First-principles data

SrCl2 (#58) / PBEsol / calculated band gap: 5.27 eV; vs expt.: SrCl2 (Fm-3m): band gap = 7.5 eV
ZrTi3NbN5 (I4mm), +2.4% biaxial strain in the (001) plane / r2SCAN / strain normal to the (001) plane: -1.088 %
In2GaAlN4 (#156) / PBEsol / volume: 13.2 Å³/atom
Ga5P2As3 (I-4m2), +0.5% uniaxial strain along [100] / PBE / hole mass (harmonic mean over directions): 0.110 m_e / energy relative to the unstrained cell: 0.165 meV/atom / uniaxial stress, positive in tension: 0.565 GPa
2H-ScCuO2 (P63/mmc), +2.4% biaxial strain in the (10-10) plane / PBEsol / energy relative to the unstrained cell: 14.51 meV/atom / mean in-plane stress, positive in tension: 7.486 GPa
Li2SnPbI6 (#83) / PET-OMAD-S (machine-learned potential) / energy of formation: -0.75 eV/atom
CoPt (Pm-3m) / PBE / density of states within about 0.2 eV of the Fermi level: 1.664 states/eV per atom / spin polarisation near the Fermi level: -86.80 % / largest spin moment on one atom: 1.970 μB / energy relative to the P4/mmm structure: 175.1 meV/atom; vs expt.: CoPt (P4/mmm): ordered moment = 1.7 μB (powder, for Co, neutron diffraction)
RbLiMgF4 (P4/mmm), at 4 GPa / HSE06@PBE / calculated smallest direct gap: 8.074 eV
Mo2Se3Te (#156), -1.5% uniaxial strain along [0001] / HSE06@PBE / calculated smallest direct gap: 1.665 eV; vs expt.: Mo2Se3Te (alloy, P63/mmc): optical gap = 1.42 eV (1 layer, photoluminescence peak)
MgHgTe2 (#160) / PBE0@PBE / calculated smallest direct gap: 1.558 eV
HfSiO4 (#51) / r2SCAN / volume: 22.6 Å³/atom; vs expt.: HfSiO4 (I41/amd): volume = 10.73 Å³/atom (diffraction)
zinc-blende BP (F-43m) / HSE06 / calculated smallest direct gap: 4.369 eV; vs expt.: BP (F-43m): smallest direct gap = 4.25 eV (film, photo- and electroreflectance)
GeZrO3 (#87), at 1.5 GPa / r2SCAN+rVV10 / volume: 14.5 Å³/atom
Ni2Cu2N (P4/mmm), +1.6% uniaxial strain along [110] / PBEsol / lattice constant a: 3.784 Å / lattice constant c: 3.633 Å / density: 8.255 g/cm³ / mean distance to the nearest neighbour: 2.008 Å / shortest distance from Ni to its first shell of neighbours: 1.816 Å / longest distance from Ni to its first shell of neighbours: 2.709 Å
Nb2WMoS8 (#25), +3% biaxial strain in the (010) plane / r2SCAN / density of states within about 0.4 eV of the Fermi level: 0.365 states/eV per atom
Ti2Nb3VN6 (#8) / PBE / net moment: 0.03 μB/atom
Rb2CrTlF6 (#225) / PBEsol / net moment: 0.30 μB/atom
B2 PdMn (#221) / r2SCAN / density of states within about 0.4 eV of the Fermi level: 0.480 states/eV per atom / largest spin moment on one atom: 4.005 μB; vs expt.: PdMn (CuAuI type, P4/mmm): ordered moment = 4.4 μB (for Mn, 298 K, neutron diffraction)
Ge3BrI5 (#156) / HSE06@PBE / calculated smallest direct gap: 2.393 eV
KNaNiF4 (#107), +2% uniaxial strain along [110] / PW91 / largest spin moment on one atom: 1.690 μB
14H-SiC, +1.5% biaxial strain in the (10-10) plane, other dimensions held / PBE+D3 / mean electron mass: 0.47 m_e; vs expt.: unstrained SiC (alpha, wurtzite, P63mc): electron mass = 0.6 m_e (300 K)
PbSi3C2Ge2 (#35) / r2SCAN / density of states within about 0.2 eV of the Fermi level: 0.259 states/eV per atom
SnReSe4 (#10) / MACE-MPA-0 (machine-learned potential) (remark: doubtful: it includes the strain energy of another functional's geometry) / energy of formation: -0.17 eV/atom
Ag6InSn (#123) / LDA / density of states within about 0.2 eV of the Fermi level: 0.299 states/eV per atom